{"formula": "ReS3SeTa", "sg": "P3m1", "xc": "rVV10", "cell volume per atom [Å3/atom]": 20.0}
{"formula": "BaO3Pb2", "sg": "Immm", "xc": "DFT-LDA", "cell volume per atom [Å3/atom]": 17.9}
{"formula": "AlTaTi", "sg": "P63/mmc", "xc": "SCAN+rVV10", "cell volume per atom [Å3/atom]": 16.3}
{"formula": "La4Te2Se2H3F", "sg": "Cm", "xc": "GGA-PBEsol", "cell volume per atom [Å3/atom]": 20.9}
{"formula": "CdMgO2", "sg": "R3m", "xc": "r²SCAN", "cell volume per atom [Å3/atom]": 14.0}
{"formula": "Al4As5Sc", "sg": "I-4", "xc": "B1WC", "cell volume per atom [Å3/atom]": 23.6}
{"formula": "Na2CdHfSe2Te2", "sg": "Fmm2", "xc": "GGA-PBEsol", "cell volume per atom [Å3/atom]": 33.7}
{"formula": "Ge6IrPtSr2", "sg": "Amm2", "xc": "PET-MAD-S 1.6 (machine-learned potential)", "cell volume per atom [Å3/atom]": 20.4}
{"formula": "Br2GaI", "sg": "P-1", "case": "at 4 GPa", "xc": "DFT-LDA", "cell volume per atom [Å3/atom]": 26.7}
{"formula": "Hf2CO", "sg": "I41/amd", "xc": "LAK", "cell volume per atom [Å3/atom]": 12.4}
{"formula": "F6FrPt", "sg": "R-3m", "case": "biaxially strained by +1% in the (0001) plane", "xc": "HSE", "remark": "doubtful: the cell isn't fully relaxed", "cell volume per atom [Å3/atom]": 20.8}
{"formula": "Al2CaO6Sn", "sg": "R3", "xc": "r²SCAN+D3(BJ)", "cell volume per atom [Å3/atom]": 10.2}
{"formula": "LaAlPAs", "sg": "R3m", "xc": "MS1", "cell volume per atom [Å3/atom]": 29.3}
{"formula": "Mg2ScY3", "sg": "P4/mmm", "xc": "MS-PBEl", "cell volume per atom [Å3/atom]": 28.6}
{"formula": "Cd5Se3Te2", "sg": "Imm2", "case": "biaxially strained by +0.8% in the (010) plane", "xc": "GGA-PBEsol", "cell volume per atom [Å3/atom]": 30.7}
{"formula": "CdHg2In3S3Sb3", "sg": "Cm", "xc": "r²SCAN+rVV10", "cell volume per atom [Å3/atom]": 30.3}
{"formula": "AlTa2", "sg": "P63/mmc", "xc": "HSE", "cell volume per atom [Å3/atom]": 17.0}
{"formula": "GaHf2N", "sg": "R3m", "xc": "OFR2", "cell volume per atom [Å3/atom]": 15.1}
{"formula": "Au2CuPd6Zn3", "sg": "Cmmm", "case": "at 20 GPa", "xc": "HSEsol", "cell volume per atom [Å3/atom]": 13.0}
{"formula": "CsP2RbZn2", "sg": "P-3m1", "xc": "PET-MAD-S 1.6 (machine-learned potential)", "cell volume per atom [Å3/atom]": 26.9}
{"formula": "NaSTl", "sg": "P4/nmm", "xc": "r²SCAN+rVV10", "cell volume per atom [Å3/atom]": 24.7}
{"formula": "chalcopyrite silver gallium ditelluride", "measured": "volume 29.51 Å³/atom (diffraction)", "xc": "PET-OMAD-S (machine-learned potential)", "cell volume per atom [Å3/atom]": 30.0}
{"formula": "SSc2Se2", "sg": "C2/m", "xc": "r²SCAN+D3(BJ)", "cell volume per atom [Å3/atom]": 22.6}
{"formula": "NbRuV2", "sg": "P4/mmm", "xc": "optPBE-vdW", "cell volume per atom [Å3/atom]": 14.6}
{"formula": "Fe2MnRu", "sg": "I4/mmm", "xc": "r²SCAN", "cell volume per atom [Å3/atom]": 11.0}
{"formula": "AsGaMo", "sg": "P4/nmm", "xc": "DFT-LDA", "cell volume per atom [Å3/atom]": 15.2}
{"formula": "SrCaRh3Zn", "sg": "R3m", "xc": "PET-OMat-S (machine-learned potential)", "cell volume per atom [Å3/atom]": 18.9}
{"formula": "La6MnN2Zn", "sg": "I4/mmm", "case": "biaxially strained by +2.4% in the (110) plane", "xc": "r²SCAN", "remark": "doubtful: the cell isn't fully relaxed", "cell volume per atom [Å3/atom]": 25.8}
{"formula": "TiNi2Si", "sg": "P63/mmc", "xc": "AM05", "cell volume per atom [Å3/atom]": 12.2}
{"formula": "InAlSb2", "sg": "P3m1", "case": "-1.5% biaxial strain in the (0001) plane", "xc": "PET-OMat-S (machine-learned potential)", "cell volume per atom [Å3/atom]": 32.5}
{"formula": "In3MgSc2", "sg": "P2/m", "xc": "HSE", "cell volume per atom [Å3/atom]": 22.3}
{"formula": "SbSnTe3", "sg": "P21/m", "xc": "r²SCAN+rVV10", "cell volume per atom [Å3/atom]": 32.4}